DFT results

r²SCAN run on tetragonal Cr-Rh-Ni-Zn compound CrRh4NiZn2 in P4/mmm finished: formation energy from the elements = -0.12 eV per atom
PET-OMat-S (machine-learned potential) run on trigonal Co-Ni-In compound CoNi2In3 in P-3m1 finished: compression modulus = 113 GPa
PBEsol run on rhombohedral Pb4MgS3Se2 in R3m finished: formation energy from the elements = -0.52 eV per atom
r²SCAN run on trigonal Pb2CdBeS4 (lead cadmium beryllium sulfide) in P3m1 finished: average electron effective mass = 1.01 m_0
HSE06 run on W2B in I4/mcm, at 3 GPa finished: density of states N(E) averaged over approximately EF ± 0.2 eV = 0.423 states/eV per atom
SevenNet-0 (machine-learned potential) run on tetragonal SrCuSb (strontium copper antimonide) in P4/nmm (remark: without LO-TO splitting) finished: highest phonon wavenumber at q = 0 (without LO–TO splitting) = 138 cm⁻¹
Stillinger-Weber (force field) run on wurtzite ZnS in P63mc (remark: without LO-TO splitting) finished: highest phonon wavenumber at q = 0 (without LO–TO splitting) = 473 cm⁻¹; vs lab value: ZnS (F-43m): highest zone-centre phonon = 278 cm⁻¹ (at 16 K, by Raman scattering)
rMS-RPBEl run on rhombohedral Mo3S5Se in R3 finished: average electron effective mass = 0.68 m_0
r²SCAN+D3(BJ) run on monoclinic PtSeS in P2/m, P2/m chemical order, 58% hetero-pairs finished: calculated electronic band gap = 0.54 eV
r²SCAN run on orthorhombic KGeO2H in Cmcm finished: average electron effective mass = 2.27 m_0
LDA run on tetragonal Hf2PdSb3 (hafnium palladium antimonide) in P-4m2 finished: formation energy from the elements = -0.56 eV per atom
HSE06 run on tetragonal Ta-Ru-Zn compound Ta8Ru3Zn in P4/mmm finished: compression modulus = 237 GPa